Calculated properties

When InRbS2 (I-42d, No. 122) is calculated with DFT-PBEsol, the volume is 29.6 Å³/atom. Experimentally, InRbS2 (C2/c) has a volume of 29.33 Å³/atom (diffraction).
When GeN4Pb2Zr (Cm, No. 8) is calculated with HSE06@PBE, the calculated band gap is 2.51 eV.
We ran DFT-r2SCAN on CdO8W2Zn (P2, No. 3) (+1.6% uniaxial strain parallel to [100]) and found that its lattice constant a is 4.933 Å, its lattice constant b is 5.819 Å, its lattice constant c is 4.993 Å, its density is 7.804 g/cm³, its mean distance to the nearest neighbour is 1.894 Å and its shortest distance from W to its first shell of neighbours is 1.793 Å.
We ran DFT-PBEsol on a freestanding sheet of Br2CrMnS2 and found that its mean distance to the nearest neighbour is 2.405 Å, its height between the outermost atoms is 5.551 Å, its lattice constant a is 3.461 Å, its lattice constant b is 4.757 Å and its mean distance from the Mn site to its 6 nearest neighbours is 2.419 Å.
When carborundum (P3m1, No. 156) (under biaxial strain of -1.5% in the (0001) plane) is calculated with DFT-PBE (remark: without LO-TO splitting), the top optical phonon is 924 cm-1. When unstrained SiC (3C (zinc blende), F-43m) is measured, the highest zone-centre phonon is 797.5 cm⁻¹ (292 K, FTIR reflectance).
When PdSSe (P2_1/c, No. 14) (+1% uniaxial strain parallel to [001]) is calculated with rev-vdW-DF2, the calculated band gap is 0.00 eV. In the lab, unstrained PdSSe (PdS2 type) shows a band gap of 0.65 eV.
When MnO6Sr2Zr (P4/mmm, No. 123) is calculated with PET-OMat-S (machine-learned potential) (remark: not the ground state), the bulk modulus is 139 GPa.
When Al3B4N7 (Cm, No. 8) (at a pressure of 2 GPa) is calculated with rVV10, the volume is 10.6 Å³/atom.